Simulation summary

According to PET-MAD-S 1.6 (machine-learned potential), SrIn2P2 (P63/mmc) has a volume of 26 Å³/atom. As measured, it has a volume of 25.86 Å³/atom (90 K, diffraction).
At the SevenNet-l3i5 (machine-learned potential) level, rhombohedral ordered Ge1.5Sn1.5N4 (No. 166) (under biaxial strain of -1% in the (11-20) plane) shows a volume of 12 Å³/atom.
At the MACE-MPA-0 (machine-learned potential) level, tetragonal SrZrO3 (I4/mcm) (-3% uniaxial strain along [110]) shows a volume of 14 Å³/atom. Experimentally, unstrained SrZrO3 (Pnma) has a volume of 13.79 Å³/atom (diffraction).
According to GGA-PBEsol, Ta2VC3 (P-3m1) has a volume of 10 Å³/atom.
At the PET-OMAD-S (machine-learned potential) level, orthorhombic CdHgSTe (No. 25) shows a volume of 29 Å³/atom.
At the PET-OMAD-S+D3(BJ) (machine-learned potential) level, wurtzite SeZn (No. 186) (under biaxial strain of +3% in the (0001) plane) shows a volume of 23 Å³/atom. Experiment gives unstrained SeZn (P63mc) a volume of 22.39 Å³/atom (diffraction).
According to GGA-PBEsol, LiLu4GaS8 (F-43m) has a volume of 22 Å³/atom.
According to LAK, cubic FeNi (No. 221) (under an applied pressure of 2.5 GPa) has a volume of 12 Å³/atom. In experiments on FeNi (P4/mmm) at ambient pressure, the volume is 11.49 Å³/atom (diffraction).
At the SevenNet-0 (machine-learned potential) level, orthorhombic CrGe2Si2W (No. 38) (under biaxial strain of +2% in the (001) plane) shows a volume of 14 Å³/atom.
At the PET-OMAD-S (machine-learned potential) level, ZrOS (P213) (+2.25% biaxial strain in the (001) plane) shows a volume of 16 Å³/atom. In experiments on unstrained ZrOS (P213), the volume is 15.40 Å³/atom (diffraction).
According to PET-MAD-S 1.6+D3(BJ) (machine-learned potential), PbTiO2S (P4/mmm) has a volume of 15 Å³/atom.
At the SevenNet-0 (machine-learned potential) level, hexagonal O3W (No. 191) (under an applied pressure of 15 GPa) shows a volume of 14 Å³/atom. In the lab, O3W (P6/mmm) at ambient pressure shows a volume of 14.99 Å³/atom (diffraction).